Calculated properties

Task: estimate the PET-MAD-S 1.6 (machine-learned potential) result for AgSn (P4mm).
Answer: formation energy per atom 0.1 eV/atom

Q: What does PET-OMAD-S (machine-learned potential) give for Pd₃In (Pm-3m, #221) (under biaxial strain of +3.6% in the (110) plane)?
A: The energy difference ΔE with respect to the unstrained lattice is 28.06 meV atom⁻¹ and the average in-plane stress (tensile positive) is 7.824 GPa.

Q: What does rev-vdW-DF2 give for MgCd₃Te₄ (Fmm2, #42)?
A: The calculated energy band gap is 1.0 eV.

Task: estimate the DFT (PBEsol) result for Ba₃GeO (Pm-3m, #221).
Answer: B0 42 GPa

Task: estimate the SCAN+rVV10 result for wurtzite InAs (P6₃mc, #186) (under biaxial strain of +1.6% in the (10-10) plane).
Answer: calculated energy band gap 0.0 eV
As measured, InAs (wurtzite, P63mc) has a band gap of 0.48 eV (nanostructure, 10 K, polarized photocurrent spectroscopy).

Task: estimate the DFT (r2SCAN) result for Nb₂WAl (P4/mmm, #123).
Answer: DOS near EF (about ±0.2 eV) 0.658 states/eV per atom, mean Fermi speed 3.376 10⁵ m/s, VRH shear modulus G 80.34 GPa, VRH Young's modulus 211.4 GPa, second-order elastic constant C11 270.2 GPa and second-order elastic constant C12 164.0 GPa

Q: What does hybrid DFT (HSE06) give for Ta₄IrCu₃ (Pmmm, #47) (+1.5% [010] uniaxial strain)?
A: The calculated energy band gap is 0.0 eV.

Task: estimate the DFT (PBEsol) result for Co₂Sn (P6₃/mmc, #194) (in the Co₂Ge lattice).
Answer: magnetic moment 0.0 μB per atom
As measured, unstrained Co2Sn (P63/mmc) has a saturation moment per atom of 0.2667 μB (polycrystal, 10 K, magnetometry).

Q: What does DFT (PBEsol) give for GdZn₂Ge₂ (I4/mmm, #139) (in the GdCu₂Ge₂ lattice)?
A: The nearest-neighbor distance averaged over all atoms is 2.532 Å and the Zn-site bond length averaged over the 4 nearest neighbours is 2.434 Å.

Task: estimate the DFT (LDA) result for Sn₂GeSi (P-6m2, #187).
Answer: DOS near EF (about ±0.2 eV) 0.039 states/eV per atom

Task: estimate the PET-OMAD-S (machine-learned potential) result for CuGeSe₂ (R-3m, #166).
Answer: V/N 18 Å³ per atom

Q: What does SevenNet-l3i5 (machine-learned potential) give for NaLiGeTeO6 (R3)?
A: The VRH shear modulus G is 33.46 GPa, the VRH Young's modulus is 83.77 GPa, the second-order elastic constant C11 is 212.8 GPa, the second-order elastic constant C12 is 87.92 GPa, the second-order elastic constant C13 is 12.43 GPa and the second-order elastic constant C33 is 40.32 GPa.

Q: What does HSE06+D3(BJ) give for V₂Pt₂S₆TeSe (P1, #1) (spin polarisation off)?
A: The ΔE with respect to the FM-initialized state is 495.6 meV per V atom.

Task: estimate the MACE-MPA-0 (machine-learned potential) result for MoAl₂ (P6₄22, #181) (remark: without LO-TO splitting).
Answer: highest Γ-point phonon frequency 291 cm⁻¹

Q: What does DFT (r2SCAN) give for Co₃RhAl₄ (Im-3m, #229)?
A: The V/N is 12 Å³ per atom.

Q: What does DFT (PBEsol) give for Fe₃Co₃Ni (I4mm, #107) (under biaxial strain of -1.2% in the (110) plane)?
A: The V/N is 11 Å³ per atom.

Task: estimate the MACE-MPA-0 (machine-learned potential) result for Ta₆PtAl (Pm-3, #200).
Answer: isotropic aggregate VP 4.527 km s⁻¹, polycrystalline transverse sound velocity 2.425 km s⁻¹ and ΘD (elastic) 312.8 K

Task: estimate the MACE-MPA-0+D3(BJ) (machine-learned potential) result for CaCdPH (R-3m, #166).
Answer: V/N 18 Å³ per atom

Q: What does PBEsol+DMFT give for TaV₂C₂ (R-3m, #166) (under biaxial strain of -0.8% in the (11-20) plane)?
A: The largest lasting magnetic moment of any d shell in the paramagnetic regime is 0.141 Bohr magnetons, the largest instantaneous d-shell moment m_inst is 1.773 Bohr magnetons and the quasiparticle mass enhancement factor m*/mb is 1.202.

Q: What does hybrid DFT (HSE06) give for LaFe2Ga (P63/mmc)?
A: The lowest optical phonon frequency at Γ (imaginary shown as negative) is 60.54 cm⁻¹.

Task: estimate the rev-vdW-DF2 result for LiAg₂PCl₆ (R3, #146) (under biaxial strain of -3% in the (0001) plane).
Answer: calculated energy band gap 2.7 eV

Q: What does MACE-MPA-0 (machine-learned potential) give for Mo₄CrMn₃ (P4/mmm, #123) (under biaxial strain of +2% in the (001) plane)?
A: The energy difference ΔE with respect to the unstrained lattice is 10.67 meV atom⁻¹ and the average in-plane stress (tensile positive) is 6.178 GPa.

Q: What does DFT (PBEsol) give for Pt₂Ni₃B₂ (C2/m, #12)?
A: The DOS near EF (about ±0.2 eV) is 0.491 states/eV per atom.

Q: What does HSE06+D3 give for CF₄ phase II?
A: The conduction-band effective mass is 0.67 m₀.

Q: What does DFT (r2SCAN) give for full-Heusler TiFe₂Ge?
A: The V/N is 12 Å³ per atom.

Task: estimate the hybrid DFT (HSE06) result for Cs₂CdSbH (P2₁/m, #11) (remark: doubtful).
Answer: direction-averaged hole mass mh (harmonic mean) 2.352 m₀

Q: What does LDA+U give for TiAgF₆ (P-1, #2) (remark: doubtful: the gap is so narrow that the bands may be crossed or inverted)?
A: The calculated energy band gap is 0.0 eV.

Q: What does DFT (r2SCAN) give for LiAgGe₂ (P-6m2, #187)?
A: The formation energy per atom is 0.5 eV/atom.

Q: What does DFT (r2SCAN) give for beta-WB (+1.6% axial strain along [010] at fixed cross-section)?
A: The nearest-neighbor distance averaged over all atoms is 2.098 Å, the minimum first-shell distance around W is 2.327 Å and the longest W bond length in the first coordination shell is 2.530 Å.

Q: What does DFT (PBEsol) give for zinc blende GaN (+1.6% axial strain along [110] at fixed cross-section)?
A: The direction-averaged hole mass mh (harmonic mean) is 0.352 m₀, the energy difference ΔE with respect to the unstrained lattice is 3.184 meV atom⁻¹ and the applied uniaxial stress (σ > 0 for tension) is 5.527 GPa.
As measured, unstrained GaN (hexagonal, P63mc) has a hole mass of 0.8 m_e (300 K).

Q: What does PET-MAD-S 1.6 (machine-learned potential) give for Nb₂PdTe₄ (C2/m, #12)?
A: The V/N is 24 Å³ per atom.

Q: What does MVS give for ZrPt₂In (Fm-3m, #225)?
A: The DOS near EF (about ±0.4 eV) is 0.550 states/eV per atom.